Computed values

Ga2Sb4N3P3 (P3m1) | rVV10 | volume 21.2 Å³/atom
Hf2InTe4 (P2/m) | DFT-r2SCAN | density of states within about 0.2 eV of the Fermi level 0.390 states/eV per atom
Sr2Ca2Sb2S (I4/mmm) | DFT-PBEsol | electron effective mass 0.24 m_e
Ti2TaMoC3 (P-1), ordering with P-1 symmetry, 60% of pairs unlike | DFT-r2SCAN | formation energy -0.75 eV/atom
UAuP2 (I4/mmm) | PET-OMat-S (machine-learned potential) (remark: without LO-TO splitting) | highest zone-center phonon 325 cm-1
AgZnF3 (Pm-3m) | DFT-HSE06 | calculated band gap 3.74 eV
Ni3Cu2Al (C2/m) | PET-OMat-S (machine-learned potential) | lowest optical phonon at the zone centre (negative if imaginary) 127.8 cm⁻¹
La3Au3Bi4 (I-43d), at a pressure of 0.5 GPa | DFT-HSE06 | volume 27.6 Å³/atom
BaP2HfO6 (R-3) | DFT-PBEsol | formation energy -2.67 eV/atom
Li2Ga2SiS6 (Cc) | DFT-HSE06 | mean distance from the Ga site to its 4 nearest neighbours 2.306 Å
YRu (P63/mmc) | PET-OMAD-S (machine-learned potential) | formation energy -0.17 eV/atom
TiPd2Ag4 (C2/m) | BEEF-vdW | volume 17.3 Å³/atom
Rb2CaH4 (I4/mmm) | DFT-HSE06 | calculated band gap 4.43 eV
Mg2ZnSb2 (Ibam) | PET-OMat-S (machine-learned potential) (remark: without LO-TO splitting) | highest zone-center phonon 201 cm-1
NbTiPt2S8 (C2/m) | rev-vdW-DF2 (remark: doubtful: it includes the strain energy of another functional's geometry) | formation energy -0.92 eV/atom
C12H8AgN5O3 (C2), at a pressure of 6 GPa | HSE06+D3 | longest distance from Ag to its first shell of neighbours 2.205 Å | change in volume -20.56 %
C6H4F8N2O6 (P-1) | PBE0-1/3+SOC | calculated band gap 8.12 eV
NaBaVF6 (P312), -0.5% biaxial strain in the (0001) plane | DFT (LDA) | magnetic moment 0.22 μB/atom
Rh5RuAl6 (Cmmm) | vdW-DF-C09 | density of states within about 0.4 eV of the Fermi level 0.185 states/eV per atom
Ba2ZnN2 (I4/mmm) | DFT-r2SCAN | lattice constant a 4.171 Å | lattice constant c 12.94 Å | density 5.430 g/cm³ | mean distance to the nearest neighbour 2.148 Å [lab value: a = 4.152, c = 13.055 Å (diffraction)]
CoNiAs (F-43m) | rSCAN | density of states within about 0.2 eV of the Fermi level 0.746 states/eV per atom | mean Fermi velocity 3.142 10⁵ m/s
Rb4BeAsP (R3m) | DFT-HSE06 | volume 37.6 Å³/atom
InScN2 (P-6m2) | DFT-HSE06 | calculated band gap 1.23 eV
Ru2CuAl6 (C2/m), chemically ordered, C2/m | DFT-r2SCAN | formation energy -0.30 eV/atom
Lu2NiIrAl4 (Amm2), (010) plane strained biaxially by -1.5% | DFT-r2SCAN | calculated band gap 0.00 eV
AgH2OCl (Pmma), (001) plane strained biaxially by -1% | DFT-r2SCAN (remark: doubtful) | hole mass (harmonic mean over directions) 1.119 m_e
ScAuNiGa (P63mc) | PET-OMat-S (machine-learned potential) | shear modulus (Hill average) 43.15 GPa | Young's modulus (Hill average) 115.2 GPa | elastic constant C11 179.5 GPa | elastic constant C12 107.9 GPa | elastic constant C13 72.87 GPa | elastic constant C33 184.9 GPa
V2FeCu5 (P-4m2) | PBEsol+DMFT | largest lasting moment of a d shell in the paramagnet 1.077 μB | largest instantaneous moment of a d shell 2.091 μB | mass enhancement of the quasiparticles 1.982
NaCl-type HgS | MACE-MPA-0 (machine-learned potential) | shear modulus (Hill average) 20.24 GPa | Young's modulus (Hill average) 55.31 GPa | elastic constant C11 91.76 GPa | elastic constant C12 57.56 GPa | elastic constant C44 22.65 GPa | Poisson's ratio (Hill average) 0.366
RbBrI6 (C2/m), on the lattice of CsBrI6 | DFT-HSE06 (remark: doubtful: the step to a band edge, which was taken from another method's bands, may not hold here) | calculated smallest direct gap 1.816 eV
LaY3Ge2Mo2O16 (C2), +1.5% biaxial strain in the (010) plane | MACE-MPA-0 (machine-learned potential) | volume 13.0 Å³/atom
C2H6S2 (P2_12_12_1), +1.5% shear deformation between [100] and [010] | HISS | calculated smallest direct gap 6.079 eV | hole mass (harmonic mean over directions) 3.270 m_e